r2SCAN+U predicts that Bi2VO5 [Imm2] has a magnetic moment of 0.00 μB/atom.

DFT-r2SCAN gives cubic Hf4Rh7Si6 [Im-3m, cubic] a D_calc of 10.41 g/cm^3, a formation energy with respect to competing phases of -2 meV atom⁻¹, an energy of cohesion of 6.43 eV/atom and a N(EF) of 0.31 per eV per atom.

DFT-r2SCAN gives triclinic Li4OsTaO7 [P1, triclinic] a largest site-resolved magnetic moment of 1.26 μ_B, a μ_0M_s of 0.00 T and a FM stabilisation energy against the most favourable competing order of -17 meV per magnetic atom.

r2SCAN+U predicts that NiFeReO6 [P42nm] has a largest site-resolved magnetic moment of 3.96 μ_B, a μ_0M_s of 0.37 T and a FM stabilisation energy against the most favourable competing order of -38.1 meV per magnetic atom.

DFT-PBE gives monoclinic HfTi2N3Br3 [P21/m, monoclinic] an enthalpy of formation of -1.47 eV/atom.

DFT-r2SCAN gives tetragonal Li8Cu2O5 [I4/m, tetragonal] an enthalpy of formation of -1.69 eV/atom.

DFT-r2SCAN predicts that tetragonal LiAg3ZnAl [I4/mmm, tetragonal] has a modulus of elasticity in shear of 32 GPa and a modulus of elasticity of 85 GPa.

r2SCAN+rVV10 predicts that monoclinic KCuRu2O6 [C2/m, monoclinic] has a largest site-resolved magnetic moment of 0.61 μ_B, a μ_0M_s of 0.00 T, an absolute value of the spin polarization at EF of 0.0 % and a FM stabilisation energy against the most favourable competing order of -10 meV per magnetic atom.

DFT-r2SCAN predicts that cubic Li2YbSn [Fm-3m, cubic] has a magnetic moment of 0.00 μB/atom.

DFT-PBE gives hexagonal YWC2 [P63/mmc, hexagonal] a magnetic moment of 0.00 μB/atom.

r2SCAN+rVV10 predicts that tetragonal Cd2AuInTe4 [I-42m, tetragonal] has a D_calc of 6.46 g/cm^3 and an energy of cohesion of 2.76 eV/atom.

DFT-HSE06 predicts that tetragonal CsAlTe2 [I4/mcm, tetragonal] has a magnetic moment of 0.00 μB/atom.

r2SCAN+rVV10 predicts that monoclinic NaAgO2 [C2/m, monoclinic] has a volume per atom of 12.6 A^3/atom.

r2SCANh gives β-Fe2O(PO4) [I41/amd, tetragonal] an enthalpy of formation of -2.12 eV/atom.

r2SCAN+rVV10 predicts that trigonal PbBiInTe4 [P3m1, trigonal] has a D_calc of 6.94 g/cm^3, a formation energy with respect to competing phases of 25 meV atom⁻¹ and an energy of cohesion of 2.98 eV/atom.

DFT-HSE06 gives cubic strontium dioxide [Pa-3, cubic] a volume per atom of 15.9 A^3/atom. As measured, SrO2 (I4/mmm) has a volume of 13.76 Å³/atom (diffraction).